SrAgAs (P63/mmc): calculated and measured properties

### Lattice constant c
| source | value | notes |
|---|---|---|
| PBE | 8.474 Å | calculated |
| PBEsol | 8.293 Å | calculated |
| r²SCAN | 8.387 Å | calculated |
| LDA | 8.168 Å | calculated |
| expt. | 8.294 Å | powder XRD |
| expt. | 8.291 Å | diffraction |

### Volume
| source | value | notes |
|---|---|---|
| r²SCAN | 24.91 Å³/atom | calculated |
| LDA | 23.28 Å³/atom | calculated |
| r2SCAN+rVV10 | 24.45 Å³/atom | calculated |
| MACE-MPA-0 (machine-learned potential) | 25.48 Å³/atom | calculated |
| PBE+D3 | 24.78 Å³/atom | calculated |
| HSE06 | 25.04 Å³/atom | calculated |
| CHGNet 0.3.0 (machine-learned potential) | 25.29 Å³/atom | calculated |
| PBEsol | 24.07 Å³/atom | calculated |
| r2SCANh | 24.82 Å³/atom | calculated |
| PBE | 25.53 Å³/atom | calculated |
| TM | 24.18 Å³/atom | calculated |
| HSEsol | 24.11 Å³/atom | calculated |
| PET-OMat-S (machine-learned potential) | 25.57 Å³/atom | calculated |
| PBE0 | 24.96 Å³/atom | calculated |
| expt. | 24.55 Å³/atom | diffraction |

### Debye temperature
| source | value | notes |
|---|---|---|
| PET-OMAD-S (machine-learned potential) | 262.2 K | calculated |
| r²SCAN | 273 K | calculated |
| MACE-MPA-0 (machine-learned potential) | 253.3 K | calculated |
| HSE06 | 269.6 K | calculated |
| PBEsol | 271.4 K | calculated |
| LDA | 282.1 K | calculated |
| PET-MAD-S 1.6 (machine-learned potential) | 267.4 K | calculated |
| PBE+D3(BJ) | 273.4 K | calculated |
| expt. | 220 K | single crystal, calorimetric, low-temperature Cp/T fit with T^3 and T^5 terms |

### Lattice constant a
| source | value | notes |
|---|---|---|
| PBEsol | 4.49 Å | calculated |
| LDA | 4.443 Å | calculated |
| r²SCAN | 4.537 Å | calculated |
| PBE | 4.569 Å | calculated |
| expt. | 4.528 Å | powder XRD |